DFT results

layered LiCoO2 (space group R-3m), +1.5% uniaxial strain along [0001] by LDA => volume 7.7 Å³/atom; vs measured: unstrained LiCoO2 (R-3m): volume 8.04 Å³/atom (298 K, diffraction)
Mg4MnO6 (space group R-3c, No. 167) by PBE+U => energy of formation -2.55 eV/atom
BTi (space group Pnma, No. 62), +1% equibiaxial strain in (100) by CHGNet 0.3.0 (machine-learned potential) => energy relative to the unstrained cell 1.605 meV/atom, mean in-plane stress, positive in tension 2.385 GPa
MoSeTe (space group P-6m2, No. 187) by LDA => lowest optical phonon at the zone centre (negative if imaginary) 29.68 cm⁻¹
Mn3NSn (space group Pm-3m, No. 221), at the lattice parameters of Mn3GaN by HSE06 (remark: doubtful: the run may have ended in a false, metastable or unconverged electronic or spin state) => net moment 0.45 μB/atom; vs measured: unstrained Mn3NSn (perovskite, Pm-3m): saturation moment per atom 0.396 μB (ferromagnetic, per Mn atom)
AlN (space group P63/mmc, No. 194), ε_[11-20] = +1.5%, uniaxial by PBEsol (remark: without LO-TO splitting) => top optical phonon 782 cm-1; vs measured: AlN (F-43m): highest zone-centre phonon 646 cm⁻¹ (film, infrared spectroscopic ellipsometry)
C4CdN4S4Zn (space group I-4, No. 82), ε_[001] = +1.2%, uniaxial by HSE06@PBE => calculated band gap 4.80 eV
NbO2 (space group C2/m), -1.5% uniaxial strain along [001] by PET-OMAD-S (machine-learned potential) => volume 13.2 Å³/atom; vs measured: unstrained NbO2 (I41/a): volume 11.71 Å³/atom (diffraction)
wurtzite GaN (space group P63mc, No. 186) by PW91 => calculated band gap 1.72 eV; vs measured: band gap 3.4 eV (2H)
211 MAX phase AlCTi2 by r²SCAN => volume 13.9 Å³/atom
NiO6Ta2 (space group P-1, No. 2), -2% equibiaxial strain in (001) by PBEsol => lattice constant a 4.880 Å, lattice constant b 7.234 Å, lattice constant c 9.312 Å, density 8.030 g/cm³, mean distance to the nearest neighbour 1.844 Å, shortest distance from Ta to its first shell of neighbours 1.770 Å
FeO3P (space group P4mm, No. 99), at 5 gigapascals by PBEsol (remark: doubtful) => density of states within about 0.2 eV of the Fermi level 0.527 states/eV per atom